Calculated properties

rev-vdW-DF2 run on TaMo2PtSe8 (space group P2/m) finished: volume = 21.2 Å³ per atom
DFT-HSE06 run on Mg₄CdZnS₆ (space group P2/m, monoclinic), under 2 GPa pressure finished: volume = 17.4 Å³ per atom
DFT-r2SCAN run on MgPbSn₂Te₄ (space group Imma, orthorhombic), ordering with Imma symmetry, 46% of pairs unlike finished: volume = 31.7 Å³ per atom
MACE-MPA-0 (machine-learned potential) run on Ba₂SrGaO (space group P4/mmm, tetragonal) finished: volume = 31.1 Å³ per atom
r²SCAN+D3(BJ) run on C₁₀H₁₂As₂ (space group P1̄, triclinic) finished: volume = 10.6 Å³ per atom
DFT-r2SCAN run on Mo₃Cd (space group Pm3̄n, cubic) finished: volume = 16.3 Å³ per atom
MACE-MPA-0 (machine-learned potential) run on Co₇Ga₃ (space group C2/m, monoclinic) finished: volume = 11.7 Å³ per atom
DFT-HSE06 run on Mg₂GeTe₄ (space group I4̄2m, tetragonal) finished: volume = 35.2 Å³ per atom
DFT-PBEsol run on LiAg₄ (space group Immm, orthorhombic) finished: volume = 16.2 Å³ per atom
DFT (LDA) run on manganese aluminium boride MAB phase, moments aligned ↑↑↓ (remark: doubtful) finished: volume = 8.6 Å³ per atom [experiment: Mn2AlB2 (Cmmm): volume 9.35 Å³/atom (diffraction)]
DFT-PBEsol run on Nb5VCoCu (space group Pmm2) finished: volume = 15.4 Å³ per atom
DFT-r2SCAN run on Fe3Au8 (space group C2/m), spins ferromagnetic finished: volume = 16.3 Å³ per atom
DFT-HSE06 run on CoNi₂Cu₃Al₆ (space group Pm, monoclinic) finished: volume = 12.4 Å³ per atom
PET-OMAD-S+D3(BJ) (machine-learned potential) run on C13H10N4Te5 (space group C2) (remark: doubtful: it relaxed to a cell whose proportions differ from the given one's by over 8%) finished: volume = 13.6 Å³ per atom
DFT-r2SCAN run on Co₆Zn₃Al₂Ga (space group Cmmm, orthorhombic) finished: volume = 11.3 Å³ per atom
HISS run on disodium hexafluoroiridate (Na₂IrF₆) (space group P3̄1m, trigonal) finished: volume = 13.4 Å³ per atom
PET-OMat-S (machine-learned potential) run on NiPtPd₄Au₂ (space group I4/mmm, tetragonal) finished: volume = 15.5 Å³ per atom
DFT-HSE06 run on ZnCdGe₂P₂As₂ (space group C2, monoclinic) finished: volume = 22.6 Å³ per atom
DFT (LDA) run on RbNa₅As₂ (space group P3m1, trigonal) finished: volume = 26.6 Å³ per atom
DFT-PBEsol run on Bi₃Sb₂S₂ (space group C2/m, monoclinic) finished: volume = 29.5 Å³ per atom
DFT-PBEsol run on CV₂ (space group P3̄m1, trigonal), (112̄0) biaxial strain, ε = +2% finished: volume = 10.9 Å³ per atom [experiment: unstrained CV2 (Pbcn): volume 10.99 Å³/atom (diffraction)]
MS1 run on Ni₄Cu₃In₃ (space group P2/m, monoclinic) (remark: doubtful: the cell isn't fully relaxed) finished: volume = 14.9 Å³ per atom
DFT-HSE06 run on BaCa₂NP (space group P4/mmm, tetragonal) finished: volume = 24.5 Å³ per atom
PET-MAD-S 1.6 (machine-learned potential) run on SrPd₄O₈ (space group R3̄m, rhombohedral), (0001) biaxial strain, ε = -3% finished: volume = 14.1 Å³ per atom
DFT-HSE06 run on CoNiAl₂ (space group P4/mmm, tetragonal) finished: volume = 11.5 Å³ per atom
DFT-PBEsol run on Hf₄MgGaN₂ (space group P6̄m2, hexagonal) finished: volume = 16.0 Å³ per atom
DFT-HSE06 run on AgTeS₂ (space group Pmn2₁, orthorhombic), under 2 GPa pressure finished: volume = 23.4 Å³ per atom
DFT-r2SCAN run on cubic aluminium nitride (space group F4̄3m, cubic), under 6 GPa pressure finished: volume = 10.1 Å³ per atom [experiment: AlN (P63mc) at ambient pressure: volume 10.43 Å³/atom (diffraction)]
DFT-HSE06 run on Ag₂AlGaS₂Te₂ (space group C2, monoclinic) finished: volume = 25.9 Å³ per atom
MACE-MPA-0 (machine-learned potential) run on Nb₂FeZn (space group P4/mmm, tetragonal) finished: volume = 15.5 Å³ per atom
BEEF-vdW run on orthorhombic tungsten monoboride, ε_[010] = -0.8%, uniaxial finished: volume = 10.5 Å³ per atom [experiment: unstrained WB (I41/amd): volume 10.27 Å³/atom (diffraction)]
PET-MAD-S 1.6 (machine-learned potential) run on In₇Pb₅ (space group Pmm2, orthorhombic) finished: volume = 28.4 Å³ per atom